Crystal & Space group & Case & observed & Theory & Theoretical minimum vertical band gap [eV] \\
\hline
Ruddlesden-Popper Sr2TiO4 & I4/mmm & - & - & GW (G0W0 from PBE) & 4.007 \\
Pb₄S₂SeTe & Pm, no. 6 & - & - & GW (G0W0 from PBE) & 0.764 \\
CaF₂ (calcium fluoride) & P4/mmm, no. 123 & - & CaF2 (Fm-3m): smallest direct gap 12.1 eV (far-UV reflectance) & PBE+D3(BJ) & 5.636 \\
BaPbTi2O6 & Pmm2 & -3% biaxial strain in the (001) plane & - & GGA-PBEsol & 2.577 \\
GeSiO₄ & F4̄3m, no. 216 & - & - & HSE06@PBE & 6.036 \\
w-boron nitride & P6₃mc, no. 186 & -1% uniaxial deformation along [0001] & BN (hexagonal (h-BN), P63/mmc): smallest direct gap 6.45 eV (film, doped, 300 K, photocurrent excitation spectroscopy) & non-SCC DFTB (tight binding) & 8.742 \\
PbHfS₃ & Pnma, no. 62 & -0.5% uniaxial deformation along [010] & - & HSE06@PBE & 2.401 \\
Li₂HgGeO₄ & C222₁, no. 20 & +3% uniaxial deformation along [010] & - & MS2 & 1.697 \\
wurtzite boron arsenide & - & - & BAs (zinc blende, F-43m): smallest direct gap 4.12 eV (300 K, spectroscopic ellipsometry) & PBE0@PBE & 3.651 \\
LiNbF₆ (lithium hexafluoroniobate) & R3̄, no. 148 & - & - & PBE0@PBE & 8.876 \\
GeSi₂ & Imm2, no. 44 & external pressure of 0.5 GPa & - & GW (G0W0 from PBE) & 1.550 \\
Cd3ZnS2Se2 & P3m1 & - & - & HSE06 & 1.734 \\
pyrite-type CdS2 & Pa-3 & - & - & r²SCAN & 1.800 \\
AlN (aluminum nitride) & Fm3̄m, no. 225 & - & AlN (F-43m): smallest direct gap 5.93 eV (film, spectroscopic ellipsometry) & HSE06 & 7.161 \\
IrAs3 & Im-3 & - & - & GGA-PBEsol & 0.164 \\
Ga₅Al₃N₈ & Cm, no. 8 & biaxially strained by -1.2% in the (001) plane & - & HSE06@PBE & 3.915 \\